Computed values

Compound & Symmetry & System & Method & Remark & Result & measured \\
\hline
monoclinic AlBP2 & C2/m, monoclinic & (100) facet, 5.9 Å film & PBEsol & - & average nearest-neighbour interatomic distance 2.000 angstrom; vertical distance between the film's topmost and bottommost nuclei 3.527 angstrom; closest atom–atom distance 1.881 angstrom & - \\
trigonal HfSeTe & P3m1, trigonal & 2D sheet, 3 layers & r2SCAN+rVV10 & doubtful & work function 4.9 eV & - \\
trigonal YF3 & P-3m1, trigonal & (10-10) facet, 10.2 Å film & PBEsol & - & electron affinity (EA) 1.9 eV & - \\
monoclinic InSe & C2/m & sheet, 3 layers & HSE06@PBE & - & electron affinity (EA) 3.9 eV & InSe (layered, R3m): electron affinity 4.45 eV (few layers) \\
Ga3As2Sb & I-4m2 & (100) surface, 6.3 Å film & BLYP & - & electron affinity (EA) 4.1 eV & - \\
trigonal Pb3S2Se & P-3m1, trigonal & - & PBEsol & - & average volume per atom 27 Å³/atom & - \\
rhombohedral Al3BAs4 & R3m, rhombohedral & (11-20) facet, 5.8 Å film & HSE06 & - & electron affinity (EA) 4.5 eV & - \\
TiRuRhAl & P4mm & - & PBEsol & - & average volume per atom 14 Å³/atom & - \\